Computed values

A 2D sheet of ZrSn₃S₈ (biaxial strain ε∥ = +1.2%) was studied in DFT-r2SCAN, where its hole mass (harmonic mean over directions) equals 0.408 m_e, its energy relative to the unstrained cell equals 3.050 meV/atom and its mean in-plane stress, positive in tension equals 1.070 N/m.
Within SevenNet-0 (machine-learned potential), Mo₃CrN₄ (space group P2/m) is found to have an energy of formation of -0.47 eV per atom.
Within DFT-PBEsol, NiAs-type MoN (space group P6₃/mmc) (strained +6.75% in shear between [112̄0] and [0001]) is found to have a density of states within about 0.2 eV of the Fermi level of 0.481 states/eV per atom, a mean Fermi velocity of 6.593 10⁵ m/s, an energy relative to the unstrained cell of 41.23 meV/atom and a shear stress of 19.68 GPa.
CdHgZr₂S₆ (space group R32) (+1.6% biaxial strain in (0001), no Poisson relaxation) was studied in PBE0@PBE, where its calculated band gap equals 2.61 eV.
θ-Ga₂Cu was studied in PW91, where its volume equals 17.4 Å³ per atom. In the lab, it shows a volume of 15.59 Å³/atom (diffraction).
SrO2 (space group I4/mmm) was studied in DFT-PBEsol (remark: doubtful), where its hole mass (harmonic mean over directions) equals 2.348 m_e.
8H-ZnS (space group P6₃mc) was studied in DFT-r2SCAN (remark: without LO-TO splitting), where its top optical phonon equals 342 cm⁻¹. Experimentally, ZnS (F-43m) has a highest zone-centre phonon of 276.9 cm⁻¹ (inelastic neutron scattering at room temperature).
Within PET-OMAD-S (machine-learned potential), MgAl4HfN6 (space group Cm) (remark: without LO-TO splitting) is found to have a top optical phonon of 746 cm⁻¹.
MgSnSe2 (space group P4/nmm) was studied in PBE0@PBE, where its calculated band gap equals 1.23 eV.
Within DFT-PBE, HfZrCN (space group P6̄m2) (biaxially strained by -1% in the (0001) plane) is found to have a volume of 12.2 Å³ per atom.
ReVS3Se (space group P3m1) was studied in PBE+D3(BJ), where its density of states within about 0.2 eV of the Fermi level equals 0.743 states/eV per atom.
A 2D sheet of WMoS₂Se₂ (uniaxial ε = +3.2% along the shortest lattice translation) was studied in DFT-r2SCAN, where its energy relative to the unstrained cell equals 10.96 meV/atom and its uniaxial stress, positive in tension equals 3.594 N/m.